With DFT-PBEsol, we obtain for cubic ScTiMn4 (space group F-43m) a volume of 12.8 Å^3/atom. With rev-vdW-DF2, we obtain for trigonal ZnAl2SnO6 (space group P-3m1) ((0001) in-plane biaxial strain of +1.6%) a volume of 11.4 Å^3/atom. With SevenNet-l3i5+D3(BJ) (machine-learned potential), we obtain for cubic Cs2LiAlCl6 (space group Fm-3m) (at a pressure of 0.5 GPa) a volume of 24.8 Å^3/atom. With DFT-r2SCAN, we obtain for trigonal HgSe (space group P3_221) a volume of 27.8 Å^3/atom. Measurements on HgSe (F-43m) find a volume of 27.98 Å³/atom (diffraction). Calculations on monoclinic Zr2WS6 (space group C2/m) with DFT (LDA) yield a volume of 19.0 Å^3/atom. Calculations on SrIn2H2 (space group P-3m1) with DFT-HSE06 yield a volume of 19.7 Å^3/atom. Calculations on high-cristobalite AlPO4 with B1WC yield a volume of 17.4 Å^3/atom. When AlPO4 (P3221) is measured, the volume is 12.88 Å³/atom (298 K, diffraction). Calculations on monoclinic NiPtTe10 (space group C2/m) with PET-OMat-S (machine-learned potential) yield a volume of 29.7 Å^3/atom. Calculations on orthorhombic Ca2SiSe4 (space group Ama2) with DFT-r2SCAN yield a volume of 26.1 Å^3/atom. With MS1, we obtain for triclinic ordered ZrTa1.5Nb1.5O6 (space group P1) a volume of 14.1 Å^3/atom. Calculations on NaRbTa2S4 (space group P-3m1) with TPSS yield a volume of 19.4 Å^3/atom. With DFT-PBEsol, we obtain for rhombohedral Hg6S5Se (space group R3m) a volume of 25.9 Å^3/atom. Calculations on Cs2AgRhCl6 (space group Fm-3m) with DFT-PBEsol yield a volume of 25.1 Å^3/atom. Calculations on tetragonal Pt2CdGa (space group P4/mmm) with DFT-HSE06 yield a volume of 15.9 Å^3/atom. Calculations on rhombohedral ordered Cd0.2Hg0.4Zn0.4Se (space group R3m) with DFT-PBEsol yield a volume of 26.0 Å^3/atom. With optB88-vdW, we obtain for tetragonal TaSiAs (space group P4/nmm) a volume of 16.6 Å^3/atom. When it is measured, the volume is 16.03 Å³/atom (diffraction).